Calculations on VS3 (Cmcm) (lattice fixed to that of NbS3) with vdW-DF-C09 yield a density of electronic states g(E) within roughly 0.2 eV on either side of the Fermi level of 0.565 states/eV per atom, a DOS spin polarization near E_F of 70.66 % and a maximum spin magnetic moment on a single atom of 1.018 μ_B.
With rVV10, we obtain for GePb2C2Sn (I-4m2) a density of electronic states g(E) within roughly 0.2 eV on either side of the Fermi level of 0.417 states/eV per atom.
Calculations on Ni3Pt4Cr (I4/mmm) (uniaxial strain ε = -3.6% along [001]) with TM yield a density of electronic states g(E) within roughly 0.2 eV on either side of the Fermi level of 1.163 states/eV per atom, a DOS spin polarization near E_F of -16.99 % and a maximum spin magnetic moment on a single atom of 2.268 μ_B.
Calculations on Cu2NiAl3 (P4/mmm) with LDA yield a density of electronic states g(E) within roughly 0.2 eV on either side of the Fermi level of 0.205 states/eV per atom.
Calculations on InPd4Mn3 (I4/mmm) with mBEEF (remark: not the ground state) yield a density of electronic states g(E) within roughly 0.2 eV on either side of the Fermi level of 0.327 states/eV per atom, a DOS spin polarization near E_F of -13.12 % and a maximum spin magnetic moment on a single atom of 4.224 μ_B.
With HSE, we obtain for Al4Ag2PtIr (P4mm) (uniaxial strain ε = -1.5% along [100]) a density of electronic states g(E) within roughly 0.2 eV on either side of the Fermi level of 0.201 states/eV per atom, a strain energy per atom of 1.806 meV atom⁻¹ and a uniaxial tensile stress (negative in compression) of -2.775 GPa.
Calculations on PdUAs2 (P4/nmm) with r²SCAN yield a density of electronic states g(E) within roughly 0.2 eV on either side of the Fermi level of 0.750 states/eV per atom, a DOS spin polarization near E_F of 59.03 % and a maximum spin magnetic moment on a single atom of 1.724 μ_B. Experimentally, it has an ordered moment of 1.69 μB (for U, at 8.7 K, by neutron diffraction).
With r²SCAN, we obtain for GaPdRhFe (F-43m) a density of electronic states g(E) within roughly 0.2 eV on either side of the Fermi level of 0.783 states/eV per atom, an avg. Fermi velocity v_F of 2.870 10⁵ m/s, a DOS spin polarization near E_F of -50.56 % and a maximum spin magnetic moment on a single atom of 3.283 μ_B.
With SOGGA, we obtain for Bi2VZr3Ti3 (P-62m) a density of electronic states g(E) within roughly 0.2 eV on either side of the Fermi level of 0.959 states/eV per atom.
With LAK, we obtain for rock-salt CoO (Fm-3m) (+0.8% biaxial strain in the (110) plane) (remark: not the ground state) a density of electronic states g(E) within roughly 0.2 eV on either side of the Fermi level of 1.693 states/eV per atom, an avg. Fermi velocity v_F of 0.926 10⁵ m/s, a DOS spin polarization near E_F of -99.96 % and a maximum spin magnetic moment on a single atom of 2.701 μ_B. In the lab, unstrained CoO (NaCl type, Fm-3m) shows an ordered moment of 3.8 μB (for Co, extrapolated to 0 K).
With GFN1-xTB (tight binding), we obtain for NbMoS4 (R3m) (+4.5% shear strain between [11-20] and [1-100]) a density of electronic states g(E) within roughly 0.2 eV on either side of the Fermi level of 0.731 states/eV per atom.
With HSE, we obtain for Al2Li3La (P6/mmm) (+1% uniaxial deformation along [11-20], cell otherwise fixed) (remark: doubtful: the cells may differ in a second way, such as a distortion that only some of them made, so their differences needn't come from the stated change) a density of electronic states g(E) within roughly 0.2 eV on either side of the Fermi level of 0.524 states/eV per atom.
With MS-B86bl, we obtain for Cu2Ni2Co3 (R3m) (at 3 GPa) a density of electronic states g(E) within roughly 0.2 eV on either side of the Fermi level of 0.737 states/eV per atom, a DOS spin polarization near E_F of -59.79 % and a maximum spin magnetic moment on a single atom of 1.824 μ_B.
Calculations on Sn4AlCu3Ca2 (P-4m2) (lattice fixed to that of Ca2Cu3AlGe4) with TM yield a density of electronic states g(E) within roughly 0.2 eV on either side of the Fermi level of 0.198 states/eV per atom.
Calculations on CuZr2Sb3 (P-4m2) (+2% biaxial strain in the (001) plane, other dimensions held) with LDA yield a density of electronic states g(E) within roughly 0.2 eV on either side of the Fermi level of 0.532 states/eV per atom, a strain energy per atom of 12.35 meV atom⁻¹ and a direction-averaged in-plane stress σ_ip (positive for tension) of 4.542 GPa.
With optB88-vdW, we obtain for Nb2Ta2Ti2C3 (C2/m) a density of electronic states g(E) within roughly 0.2 eV on either side of the Fermi level of 0.589 states/eV per atom.
Calculations on InSc2S (R-3m) (uniaxial strain ε = +3% along [1-100]) with r2SCAN+D3(BJ)-ATM yield a density of electronic states g(E) within roughly 0.2 eV on either side of the Fermi level of 0.481 states/eV per atom, an avg. Fermi velocity v_F of 4.016 10⁵ m/s, a strain energy per atom of 5.463 meV atom⁻¹ and a uniaxial tensile stress (negative in compression) of 2.799 GPa.
Calculations on L12 Al3Nb with MGGAC yield a density of electronic states g(E) within roughly 0.2 eV on either side of the Fermi level of 0.535 states/eV per atom and an avg. Fermi velocity v_F of 5.915 10⁵ m/s.
Calculations on NiMn5 (Amm2) (uniaxial strain ε = +3% along [010]) with LDA yield a density of electronic states g(E) within roughly 0.2 eV on either side of the Fermi level of 1.316 states/eV per atom.
Calculations on AlIn3N3P (P3m1) with rMS-RPBEl yield a density of electronic states g(E) within roughly 0.2 eV on either side of the Fermi level of 0.086 states/eV per atom.
Calculations on As2Te5 (C2/m) with optB88-vdW yield a density of electronic states g(E) within roughly 0.2 eV on either side of the Fermi level of 0.133 states/eV per atom.
Calculations on BaAgCl6 (R-3m) with PBEsol+D3(BJ) yield a density of electronic states g(E) within roughly 0.2 eV on either side of the Fermi level of 0.450 states/eV per atom.
Calculations on Cu3Se2 (R32) (on the lattice of Pd3Se2) with GGA-PBEsol yield a density of electronic states g(E) within roughly 0.2 eV on either side of the Fermi level of 0.982 states/eV per atom, an arithmetic mean of the Voigt and Reuss shear moduli of 7.21 GPa, a Hill-averaged Young's modulus of 20.30 GPa, an elastic stiffness constant C11 of 65.03 GPa, an elastic stiffness constant C12 of 25.82 GPa and an elastic stiffness constant C13 of 38.74 GPa.
With GGA-PBEsol, we obtain for Hg3Pb2SeTe4 (Immm) a density of electronic states g(E) within roughly 0.2 eV on either side of the Fermi level of 0.373 states/eV per atom.